Calculated properties

Task: estimate the PBEsol result for Co$_{5}$Ir in C2/m (under uniaxial strain of +1% in the [100] direction).
Answer: longest distance from Ir to its first shell of neighbours 2.543 Å and mean transverse strain -0.217 %

Q: What does PBEsol give for BaMoO$_{8}$Sr$_{2}$Ti in R3m (remark: doubtful)?
A: The mean electron mass is 3.40 electron masses.

Q: What does PBEsol give for In3GaN3As in Pm (-3.6% uniaxial strain along [100])?
A: The density of states within about 0.2 eV of the Fermi level is 0.111 states/eV per atom, the energy relative to the unstrained cell is 12.03 meV/atom and the uniaxial stress, positive in tension is -6.024 GPa.

Q: What does LDA give for wurtzite MgS?
A: The volume is 22.4 Å³ per atom.
In the lab, MgS (Fm-3m) shows a volume of 17.61 Å³/atom (diffraction).

Task: estimate the PBE result for Hf$_{2}$NbSc in Pmm2 ((001)-plane biaxial strain: +0.75%).
Answer: volume 21.7 Å³ per atom

Task: estimate the PBE result for MoRu in Cmmm (remark: doubtful: it relaxed to a cell whose proportions differ from the given one's by over 8%).
Answer: volume 14.9 Å³ per atom

Task: estimate the PBEsol result for MoN$_{2}$Nb in P$\bar{6}$m2 ((0001)-plane biaxial strain: +2%).
Answer: strain normal to the (0001) plane -1.267 %

Task: estimate the GW (G0W0@PBE) result for O$_{3}$SrTi in P4mm (at 1.5 GPa).
Answer: calculated band gap 3.35 eV
When O3SrTi (Pm-3m) at ambient pressure is measured, the band gap is 3.2 eV (powder, photoelectrochemical photocurrent spectrum).

Q: What does PBEsol give for CaZrCd4Sb4 in P2/m (remark: doubtful)?
A: The density of states within about 0.2 eV of the Fermi level is 0.351 states/eV per atom.

Q: What does PET-OMat-S (machine-learned potential) give for F$_{3}$LiNb in P6$_{3}$/mmc?
A: The lowest optical phonon at the zone centre (negative if imaginary) is 39.52 cm⁻¹.

Q: What does LDA give for Ge$_{2}$Si$_{4}$Ta$_{3}$ in Fmm2?
A: The density of states within about 0.2 eV of the Fermi level is 0.273 states/eV per atom.

Q: What does PBE give for tetragonal Al$_{3}$Zr (remark: doubtful: it includes the strain energy of another functional's geometry)?
A: The energy of formation is -0.50 eV per atom.
As measured, Al3Zr (I4/mmm) has a formation enthalpy of -0.5348 eV/atom (D023 tetragonal (tI16), 298 K, solution calorimetry in liquid Al).

Q: What does r²SCAN give for chalcopyrite AgGaS$_{2}$ in I$\bar{4}$2d?
A: The lowest optical phonon at the zone centre (negative if imaginary) is 34.44 cm⁻¹.

Task: estimate the PBE result for Al$_{4}$Ir$_{2}$NiRh in P4mm ((001)-plane biaxial strain: +2.25%).
Answer: strain normal to the (001) plane -2.682 %

Task: estimate the PBE result for Se$_{2}$Sn$_{3}$Te in P$\bar{3}$m1 (ε$_{biax}$ = +1.5% in the (0001) plane, all other strains zero).
Answer: energy relative to the unstrained cell 4.127 meV/atom and mean in-plane stress, positive in tension 1.474 GPa

Task: estimate the PBE result for Pd3ZnO4 in Pm-3n.
Answer: lowest optical phonon at the zone centre (negative if imaginary) -272.3 cm⁻¹

Task: estimate the MACE-MPA-0 (machine-learned potential) result for InScTe$_{3}$ in Cc (remark: doubtful: it relaxed to a cell whose proportions differ from the given one's by over 8%).
Answer: shear modulus (Hill average) 6.69 GPa, Young's modulus (Hill average) 17.50 GPa, Poisson's ratio (Hill average) 0.308, longitudinal speed of sound in a polycrystal 2.246 km/s, transverse speed of sound in a polycrystal 1.183 km/s and elastic Debye temperature 117.4 K

Q: What does PBE give for N$_{4}$NbZr$_{3}$ in Cmmm?
A: The density of states within about 0.2 eV of the Fermi level is 0.395 states/eV per atom.

Task: estimate the r²SCAN result for CdMgO$_{6}$Sn$_{2}$ in R3 (strained +5.4% in shear between [11$\bar{2}$0] and [0001]).
Answer: calculated smallest direct gap 2.269 eV

Task: estimate the PBEsol result for Al$_{2}$BN$_{4}$Sc in P$\bar{4}$2m.
Answer: calculated band gap 2.20 eV

Task: estimate the MACE-MPA-0 (machine-learned potential) result for Mg$_{2}$Pb$_{4}$SSe$_{4}$Te in Amm2.
Answer: volume 28.2 Å³ per atom

Q: What does PBE give for antifluorite Rb2S in Fm-3m (at 6 GPa)?
A: The static permittivity is 5.1.

Q: What does Stillinger-Weber (force field) give for HgTe$_{2}$Zn in P3m1?
A: The volume is 30.9 Å³ per atom.

Q: What does SevenNet-l3i5 (machine-learned potential) give for Ba3HfZr2O9 in Cmmm?
A: The shear modulus (Hill average) is 91.47 GPa and the Young's modulus (Hill average) is 228.4 GPa.

Q: What does PBEsol give for AsCuMn in Pmm2 (ε$_{biax}$ = +1% in the (001) plane, all other strains zero)?
A: The density of states within about 0.2 eV of the Fermi level is 0.604 states/eV per atom, the spin polarisation near the Fermi level is 12.06 %, the largest spin moment on one atom is 3.315 μB, the energy relative to the unstrained cell is 1.477 meV/atom and the mean in-plane stress, positive in tension is 2.129 GPa.
As measured, AsCuMn (Pnma) has an ordered moment of 4.3 μB (for Mn, give or take 0.2, at 6 K, by neutron diffraction, on a single crystal of Cu₀.₉₈Mn₀.₉₆As).

Q: What does PBE give for As$_{2}$AuCuFe$_{2}$ in P$\bar{4}$m2?
A: The net moment is 0.72 μB per atom.

Task: estimate the HSE06+D3(BJ) result for Br$_{6}$Cs$_{2}$InTl in Fm$\bar{3}$m (at 1.5 GPa).
Answer: calculated smallest direct gap 2.813 eV

Q: What does PBEsol give for Sr2HfSiO6 in Fm-3m?
A: The volume is 11.5 Å³ per atom.

Q: What does PBE give for As$_{2}$Ga$_{8}$P$_{3}$Sb$_{3}$ in Pm ((100)-plane biaxial strain: +1.2%)?
A: The energy relative to the unstrained cell is 2.643 meV/atom and the mean in-plane stress, positive in tension is 1.511 GPa.

Task: estimate the PBEsol result for Si$_{5}$Sn in Imm2.
Answer: lowest optical phonon at the zone centre (negative if imaginary) 83.97 cm⁻¹

Q: What does SevenNet-l3i5 (machine-learned potential) give for GeO$_{4}$Sn in Cmmm?
A: The volume is 11.2 Å³ per atom.

Q: What does rSCAN give for PtSi2C2Sn in P3m1 (remark: doubtful: the gap is so narrow that the bands may be crossed or inverted)?
A: The calculated smallest direct gap is 0.397 eV.